First-principles data

PdNiSi₂ (palladium nickel silicide) (space group P2₁/m, monoclinic) | DFT (LDA) | incompressibility 188 GPa
MgZnSn₂O₆ (magnesium zinc tin oxide) (space group R3, rhombohedral) | MACE-MPA-0 (machine-learned potential) | incompressibility 147 GPa
CuAlHf2O6 (space group R3) | MACE-MPA-0 (machine-learned potential) | incompressibility 168 GPa
ScInN2 (space group P4/mmm) | LAK | incompressibility 185 GPa
TaNbP₂ (tantalum niobium phosphide) (space group Imm2, orthorhombic) | PET-MAD-S 1.6 (machine-learned potential) | incompressibility 170 GPa
rock-salt scandium nitride | r2SCAN+rVV10 | incompressibility 215 GPa; vs observed: bulk modulus 221 GPa (powder, synchrotron XRD in a diamond anvil cell to 53.9 GPa)
Cd₃Se₂Te₂Zn (space group Cmm2, orthorhombic) | MACE-MPA-0+D3(BJ) (machine-learned potential) | incompressibility 46 GPa
Co4Mn3WP4 (space group Pm) | MACE-MPA-0 (machine-learned potential) | incompressibility 142 GPa